DFT results

compound; symmetry; system; theory; calculated band-gap energy [eV]; measured
Ba3Bi4O9; R32, rhombohedral; -; r²SCAN; 1.86; -
body-centered cubic Nb; -; -1.5% [001] uniaxial strain; PBEsol; 0.00; unstrained Nb (Im-3m): band gap = 0 eV (a metal, no gap)
TaRu2In; Fm-3m; -; SOGGA11; 0.00; -
LiZrNO; P-6m2, hexagonal; -; r²SCAN; 1.92; -
Ga2AlB2N5; Imm2, orthorhombic; P = 2 GPa; LDA; 2.94; -
LiZrIrPb; F-43m, cubic; -; vdW-DF-C09; 1.36; -
MgZnS2; P3m1; +1.2% biaxial strain in the (0001) plane; DD-RSH-CAM; 4.29; -
Eu2Mg2SiGe; Pmc21, orthorhombic; -; PBEsol; 0.00; -
MoPd3; P63/mmc, hexagonal; -; r²SCAN; 0.00; -
BiAlSb2S6; R3m, rhombohedral; -; rVV10; 0.66; -
NiZnGe; Pmmm; -; HSE06; 0.00; -
rhombohedral LaGaO3; R-3c, rhombohedral; -3% [0001] uniaxial strain; HSE06; 5.50; unstrained LaGaO3 (Pnma): band gap = 4.4 eV
AgBS2; C2/c, monoclinic; (001)-plane biaxial strain: -2%; MS1; 1.91; -
ZnS; P63mc; -0.5% uniaxial strain along [1-100]; HSE06; 3.28; unstrained ZnS (β, zincblende, F-43m): band gap = 3.84 eV
Ba2Se5S; C2, monoclinic; -; HSE06; 1.41; -
NaYOsH6; F-43m, cubic; P = 8 GPa; M11-L; 4.04; -
SrCu3Ag2; Imm2, orthorhombic; -; r²SCAN+SOC; 0.00; -
AlIn3Te8; C2/m, monoclinic; lattice parameters set to AlIn3Se8 values; optPBE-vdW; 0.00; -
WMoSn; I4/mmm, tetragonal; -; OFR2; 0.00; -
KBaGaO3; C2/m, monoclinic; -; DD-RSH-CAM; 5.66; -
MgMn2O3; C2/m, monoclinic; -; PBEsol+DMFT; 3.50; -
lucabindiite (KAs4O6Cl); -; -; GLLB-SC; 5.68; -
Sr2PdAgN; P4/mmm, tetragonal; -; HSE03; 0.00; -
Nb3V; Cmcm; -; HISS; 0.00; -